When triclinic FeSeO4F (P-1) is calculated with r²SCAN+U, the cell volume per atom is 13.3 Å3/atom.
We ran r²SCAN+rVV10 on triclinic C19H17BrO2 (P-1) and found that its cell volume per atom is 9.8 Å3/atom.
We ran r2SCAN on orthorhombic Cu4CaBa2O8 (Cmmm) and found that its cell volume per atom is 13.4 Å3/atom.
As measured, Cr3K2O10 (P21/c) has a volume of 16.40 Å³/atom (diffraction). We ran r2SCAN on monoclinic Cr3K2O10 (P21/c) and found that its cell volume per atom is 16.0 Å3/atom.